Within HSEsol, LiFePO4 (Fdd2) (spins ferromagnetic) is found to have a magnetic moment per atom of 0.6 μ_B/atom. When LiFePO4 (orthorhombic olivine, Pnma) is measured, the saturation moment per atom is 0.6286 μB (single crystal, in a saturating field, 5 K, pulsed-field magnetization).

WV3O8 (Cmmm) was studied in r²SCAN, where its magnetic moment per atom equals 0.4 μ_B/atom.

AgCrS2 (R3m) (+1% uniaxial strain along [0001]) was studied in PBE+U, where its magnetic moment per atom equals 0.8 μ_B/atom.

Within r²SCAN, CoZnO2 (R-3m) (started as R-3m) (remark: not the ground state) is found to have a magnetic moment per atom of 0.8 μ_B/atom.

A sheet of VMoO5 (-2% uniaxial strain in its plane, at right angles to a shortest lattice vector) was studied in GGA-PBEsol (remark: doubtful), where its magnetic moment per atom equals 0.1 μ_B/atom.

Within r²SCAN, RuCo (R-3m) (remark: not the ground state) is found to have a magnetic moment per atom of 1.0 μ_B/atom.

Ru3Co6Ni5 (P3m1) was studied in GGA-PBE, where its magnetic moment per atom equals 0.7 μ_B/atom.

MnTe (P63/mmc) (-1.5% biaxial strain in the (0001) plane, other dimensions held) was studied in GGA-PBE, where its magnetic moment per atom equals 0.0 μ_B/atom.

Within PBE+rVV10L, VNbO4 (Cmmm) (+3% biaxial strain in the (010) plane) is found to have a magnetic moment per atom of 0.3 μ_B/atom.

MnN (Fm-3m) was studied in AM05, where its magnetic moment per atom equals 1.3 μ_B/atom.

Within r²SCAN, RbFe2Bi2 (I4/mmm) (spins alternating (100) planes) is found to have a magnetic moment per atom of 0.0 μ_B/atom.

Rb3V3O8 (P-3m1) was studied in PBE+U, where its magnetic moment per atom equals 0.1 μ_B/atom.